Simulation summary

With PET-OMAD-S+D3(BJ) (machine-learned potential), we obtain for Sb$_4$Se$_3$Te$_3$ (P1) an average volume per atom of 27.1 A^3/atom.
Calculations on SnSiC2 (Cm) with DFT-PBEsol yield an average volume per atom of 12.8 A^3/atom.
In the lab, LaScO3 (Pnma) shows a volume of 13.31 Å³/atom (diffraction). With r2SCAN+D3(BJ)-ATM, we obtain for orthorhombic LaScO3 (Pnma) an average volume per atom of 13.2 A^3/atom.
With DFT-PBEsol, we obtain for cadmium zinc tin oxide (CdZnSn$_2$O$_6$) (R3) an average volume per atom of 12.2 A^3/atom.
With RPBE+D3, we obtain for Bi$_2$SeTe$_2$ (R3m) an average volume per atom of 33.1 A^3/atom.
Calculations on the Be-Zr compound Be$_5$Zr (P6/mmm) with DFT (LDA) yield an average volume per atom of 9.9 A^3/atom.
With PET-MAD-S 1.6 (machine-learned potential), we obtain for barium platinum hydride (Ba$_2$PtH$_6$) (Cmce) an average volume per atom of 14.4 A^3/atom.
Calculations on sodium magnesium selenide (Na$_2$MgSe$_2$) (P-4m2) with PBEsol+D3(BJ) yield an average volume per atom of 26.6 A^3/atom.